DFT results

Ba4SbICl4 in Cm, #8 (+1% axial strain in the [010] direction) was studied in r2SCAN, where its a-axis length equals 19.09 Å, its b-axis lattice constant equals 4.981 Å, its c equals 8.236 Å, its ρ equals 3.987 g cm⁻³, its mean nearest-neighbour distance equals 3.204 Å and its shortest Ba–neighbor distance in the first coordination shell equals 3.055 Å.

Within r2SCAN, Sc4SbTe4 in C2/m, #12 (-2% axial strain in the [001] direction) is found to have an a-axis length of 13.80 Å, a b-axis lattice constant of 4.159 Å, a c of 9.985 Å, a ρ of 5.400 g cm⁻³, a mean nearest-neighbour distance of 2.907 Å and a shortest Te–neighbor distance in the first coordination shell of 2.892 Å.

In3BN3P in P3m1, #156 (+2% biaxial strain parallel to (11-20)) was studied in r2SCAN, where its a-axis length equals 3.489 Å, its c equals 11.74 Å, its ρ equals 5.842 g cm⁻³, its mean nearest-neighbour distance equals 2.005 Å, its shortest In–neighbor distance in the first coordination shell equals 2.161 Å and its d_max from In to its first coordination shell equals 2.175 Å.

B3PAsSb in P3m1, #156 (-1.6% axial strain in the [0001] direction) was studied in r2SCAN, where its a-axis length equals 3.448 Å, its c equals 8.324 Å, its ρ equals 5.038 g cm⁻³, its mean nearest-neighbour distance equals 2.033 Å, its shortest Sb–neighbor distance in the first coordination shell equals 2.164 Å and its d_max from Sb to its first coordination shell equals 2.252 Å.

Within HSE06, Mg3BN3 in P63/mmc (-2% biaxial strain in the (0001) plane) is found to have an a-axis length of 3.460 Å, a c of 16.18 Å, a ρ of 2.490 g cm⁻³, a mean nearest-neighbour distance of 1.729 Å, a shortest B–neighbor distance in the first coordination shell of 1.335 Å and a d_max from B to its first coordination shell of 1.335 Å. As measured, Mg3BN3 (hexagonal, Mg3BN3(I), low-pressure phase, P63/mmc) has a density of 2.4 g/cm³ (calculated from lattice parameters). As measured, unstrained Mg3BN3 (P63/mmc) has a = 3.545, c = 16.035 Å (diffraction).

Within r2SCAN, NbPt in Amm2, #38 (+0.5% axial strain in the [001] direction) is found to have an a-axis length of 4.666 Å, a b-axis lattice constant of 8.313 Å, a c of 5.143 Å, a ρ of 14.38 g cm⁻³, a mean nearest-neighbour distance of 2.719 Å and a shortest Nb–neighbor distance in the first coordination shell of 2.689 Å.

Within r2SCAN, VNbCSn in P-3m1, #164 is found to have an a-axis length of 3.193 Å, a c of 13.36 Å, a ρ of 7.733 g cm⁻³ and a mean nearest-neighbour distance of 2.315 Å.

silicon carbide (SiC) in Imm2, #44 (under 4 GPa) was studied in r2SCAN, where its a-axis length equals 3.050 Å, its b-axis lattice constant equals 5.606 Å, its c equals 5.175 Å, its ρ equals 3.010 g cm⁻³, its mean nearest-neighbour distance equals 1.742 Å and its shortest Si–neighbor distance in the first coordination shell equals 1.867 Å. In the lab, SiC (2H, P63mc) at ambient pressure shows a density of 3.214 g/cm³.